r²SCAN gives KNaCdTe₂ [#10] a volume of 34.8 Å³ per atom.
r2SCAN+rVV10 predicts that TlAuS [#62] has a volume of 25.2 Å³ per atom.
r²SCAN predicts that Lu3InO6 [Cmc21] has a volume of 13.0 Å³ per atom.
r2SCAN+rVV10 gives KCd₂BS₄ [#121] a volume of 21.0 Å³ per atom.
r²SCAN gives Li₇CuFe₂O₁₀ [#5] a volume of 8.2 Å³ per atom.
r2SCAN+rVV10 gives Ta₂O₃Cl₄ [#12] a volume of 20.9 Å³ per atom.
r²SCAN predicts that Pr₂SnS₅ [#55] has a volume of 22.4 Å³ per atom. In experiments on it, the volume is 21.63 Å³/atom (293 K, diffraction).
r2SCAN+rVV10 gives SrCu₃O₄ [#65] a volume of 13.0 Å³ per atom.
r²SCAN predicts that Ti₅Sn [#189] has a volume of 17.9 Å³ per atom.
r2SCAN+rVV10 predicts that Li2SrAs2 [P4/mmm] has a volume of 21.0 Å³ per atom.
r2SCAN+rVV10 predicts that Cs3TaS4 [Cmc21] has a volume of 36.0 Å³ per atom. As measured, Cs3TaS4 (Pnma) has a volume of 35.46 Å³/atom (153 K, diffraction).
r²SCAN gives Li₈O(BO₃)₂ [#2] a volume of 9.1 Å³ per atom.
r²SCAN gives V₂CoB₆ [#166] a volume of 7.8 Å³ per atom.
r2SCAN+rVV10 gives Li2Mg4NiMnO8 [C2/m] a volume of 8.7 Å³ per atom.
r²SCAN gives MgRhF₆ [#148] a volume of 12.2 Å³ per atom.
r²SCAN gives GdAg₄In [#186] a volume of 20.2 Å³ per atom.
r2SCAN+rVV10 predicts that cesium magnesium bromide [#221] has a volume of 30.6 Å³ per atom.
r²SCAN predicts that Li₄Ca₃Si₂N₆ [#12] has a volume of 11.1 Å³ per atom.
r2SCAN+rVV10 gives Li₂HfCl₄F₂ [#139] a volume of 21.8 Å³ per atom.
HSE predicts that K₂CrReO₆ [#225] has a volume of 11.6 Å³ per atom.
r²SCAN gives BaFe₂Al₉ [#191] a volume of 18.1 Å³ per atom.
r2SCAN+rVV10 predicts that RbOH·2H₂O [#25] has a volume of 9.3 Å³ per atom.
PBE0 predicts that strontium magnesium fluoride [#63] has a volume of 13.8 Å³ per atom. In experiments on SrMgF4 (P21), the volume is 13.31 Å³/atom (298 K, diffraction).
r2SCAN+U gives Li₂GaCrO₄ [#13] a volume of 8.8 Å³ per atom.